DFT results

When magnesiocoulsonite (V2MgO4) is calculated with r²SCAN (remark: not the ground state), the lattice parameter along the a axis is 8.397 Å, the D_calc is 4.266 g/cm^3 and the ⟨dNN⟩ is 1.975 Å. Measurements on it find a = 8.413 Å (spinel) and a density of 4.31 g/cm³ (magnesiocoulsonite, spinel, natural mineral).
We ran HSE on Ta3Hg in Pm-3n and found that its average volume per atom is 18.3 A^3/atom.
We ran r²SCAN on CuAg in #11 (-1.5% [001] uniaxial strain) and found that its theoretical VBM–CBM gap is 0.00 eV.
We ran r²SCAN on SnCs2Cl5Br in #107 (lattice parameters set to Cs2GeCl5Br values) (remark: doubtful) and found that its hole effective mass mh* harmonically averaged over directions is 1.349 m₀.
When Mn2PbSeTe2 in #156 is calculated with r²SCAN (remark: not the ground state), the maximum spin magnetic moment on a single atom is 4.485 μ_B.
When InVTiC in #186 is calculated with r²SCAN, the theoretical VBM–CBM gap is 0.00 eV.
When ZnCoIr2 in #12 (ferromagnetic alignment) is calculated with DFT-LDA, the magnetization M is 0.14 μB per atom.
We ran PBEsol+DMFT on palladium ditelluride (PdTe2) in #205 (P = 4 GPa) and found that its theoretical VBM–CBM gap is 0.00 eV. When PdTe2 (C6, P-3m1) at ambient pressure is measured, the band gap is 0 eV (a metal, no gap).
We ran DFT-LDA on sodium carbide (NaC) in #142 and found that its average volume per atom is 16.6 A^3/atom. In experiments on it, the volume is 17.13 Å³/atom (diffraction).
We ran GGA-PBEsol on Zn2CuAu in #59 (-1.6% (001) biaxial strain) and found that its DOS near EF (about ±0.2 eV) is 0.294 states/eV per atom, its energy difference ΔE with respect to the unstrained lattice is 1.785 meV atom⁻¹ and its mean biaxial stress (tension positive) is -1.005 GPa.
We ran PET-OMat-S (machine-learned potential) on NiMnCoFe3 in #99 and found that its average volume per atom is 11.4 A^3/atom.
When AgV3 in #221 is calculated with r²SCAN, the average volume per atom is 14.3 A^3/atom.
When Ga3PdPt2LaCa2 in #38 is calculated with r²SCAN, the lowest zone-center optical phonon frequency (negative if imaginary) is 50.93 cm⁻¹.
When La2NTeF in C2/m (on the lattice of La2NSeF) is calculated with HSE, the theoretical VBM–CBM gap is 2.43 eV.
When WRe4Ta2 in #12 is calculated with optB86b-vdW, the ΔHf is -0.09 eV atom⁻¹.
We ran mBJ on GaCrF6 in #148 and found that its magnetization M is 0.38 μB per atom.
When Ag6Pd in #166 is calculated with PET-OMat-S (machine-learned potential), the single-crystal elastic constant C11 is 154.7 GPa, the single-crystal elastic constant C12 is 77.73 GPa, the single-crystal elastic constant C13 is 55.81 GPa, the single-crystal elastic constant C33 is 175.7 GPa and the single-crystal elastic constant C44 is 16.76 GPa.
When Ag5Se2Cl in #12 (+0.8% (001) biaxial strain) is calculated with vdW-DF-C09, the hole effective mass mh* harmonically averaged over directions is 0.757 m₀.
When WNi8 in I4/mmm is calculated with GGA-PBEsol, the single-crystal elastic constant C33 is 331.4 GPa, the single-crystal elastic constant C44 is 148.8 GPa, the polycrystalline Poisson's ratio ν (Hill average) is 0.317, the longitudinal sound velocity vl (polycrystalline) is 5.902 km/s, the transverse sound velocity vt of the polycrystalline aggregate is 3.055 km/s and the Debye temperature derived from elastic moduli is 459.7 K.
When barium iridate (BaIrO3) in #194 is calculated with LDA+SOC, the average volume per atom is 13.9 A^3/atom. Experiment gives BaIrO3 (Pm-3m) a volume of 13.79 Å³/atom (diffraction).
When Cr3Rh4 in I4/mmm (+3% biaxial strain in the (001) plane) is calculated with LAK, the theoretical VBM–CBM gap is 0.00 eV.
When Cu5Ti in #216 (+0.5% [110] uniaxial strain) is calculated with r²SCAN, the DOS near EF (about ±0.2 eV) is 0.668 states/eV per atom, the energy difference ΔE with respect to the unstrained lattice is 0.190 meV atom⁻¹ and the longitudinal stress in uniaxial tension (+) or compression (−) is 0.947 GPa.
We ran MACE-MPA-0 (machine-learned potential) on BaFeRhO6 in P312 (at 4.5 GPa) and found that its average volume per atom is 14.4 A^3/atom.
When CS2 in Cmce is calculated with r2SCAN+rVV10 (remark: doubtful), the electron band mass is 1.52 m₀.
We ran GGA-PBEsol on ordered Sc0.75In0.25N in #221 (+1% (001) biaxial strain) (remark: doubtful) and found that its static dielectric constant κ is 75.8.
When Ir3Fe in #194 (lattice parameters set to WIr3 values) is calculated with HISS, the theoretical VBM–CBM gap is 0.00 eV.
We ran rev-vdW-DF2 on SbGaSe2Te in #8 and found that its theoretical VBM–CBM gap is 0.24 eV.
We ran DFT-LDA on SnCu4Ag in #216 and found that its lowest zone-center optical phonon frequency (negative if imaginary) is 83.70 cm⁻¹.
When W4Se3Te5 in Cm is calculated with rev-vdW-DF2, the average volume per atom is 23.8 A^3/atom.
We ran HLE17 on TcCaF6 in #148 (-3% (0001) biaxial strain) and found that its theoretical VBM–CBM gap is 0.00 eV.
We ran GGA-PBEsol on Cu2Ni9Fe in #123 (+2.4% [001] uniaxial strain) and found that its average volume per atom is 10.6 A^3/atom.
We ran HSE on β-zinc pyrovanadate in #12 (-1.5% (001) biaxial strain) and found that its longest Zn bond length in the first coordination shell is 2.463 Å.